Ni1 Rh7 (Fm-3m, No. 225)
functional: PBEsol
N(E) within ~0.4 eV of E_F: 1.420 states/eV per atom
spin polarization ratio near the Fermi energy: -1.72 %
highest spin moment of any atom: 0.781 μB

B1 Co2 Sc1 Si1 (I4mm, No. 107), (100) surface plane, film thickness 7.2 Å
functional: vdW-DF2
remark: doubtful: it includes the strain energy of another functional's geometry
surface energy σ: 2.10 J m-2

Ca2 Cu1 Ni1 (R3m, No. 160)
functional: LDA
remark: doubtful
average v_F: 3.907 10⁵ m/s

Tl5Br4I (C2/m), (100) surface, 20.3 Å film
functional: PBEsol
surface energy σ: 0.19 J m-2

CsCl-type RuSi (Pm-3m, No. 221)
functional: r2SCAN+D3(BJ)-ATM+SOC
N(E) within ~0.4 eV of E_F: 0.137 states/eV per atom

Ta4 W5 (P-3m1, No. 164)
functional: PBEsol
softest optical mode frequency at q = 0 (negative if unstable): 105.4 1/cm

W4SiSe7 (P-6m2), close pair
functional: rMS-RPBEl
remark: doubtful: it includes the strain energy of another functional's geometry
E(pair) − E(isolated defects): -0.763 eV

Ca2 Ge1 O4 (Fddd, No. 70), Sn substitutional on Ge, 1 of 4 replaced
functional: HSE12
calculated largest gap near E_F: 5.465 eV
calculated electronic gap between occupied and empty levels: 5.465 eV

Ba2 Ge1 Pd1 (R3m, No. 160), (11-20) surface plane, film thickness 4.5 Å
functional: HSE06
calculated electronic band gap: 0.00 eV

F6 In1 Pt1 (C2/m, No. 12), Zn substitutional on In, 1 of 4 replaced
functional: rVV10
substitution energy: 0.51 eV

C1 N3 Ti2 V2 (R-3m, No. 166)
functional: MACE-MPA-0 (machine-learned potential)
volume per atom: 9.2 Å³/atom

reidite (ZrSiO4) (I41/a), Fe substituting for Si, 1 in 8
functional: HSE06
remark: doubtful
calculated largest gap near E_F: 2.153 eV
experiment: undoped ZrSiO4 (I41/amd): band gap 7.1 eV (estimate from synchrotron-excited luminescence spectra)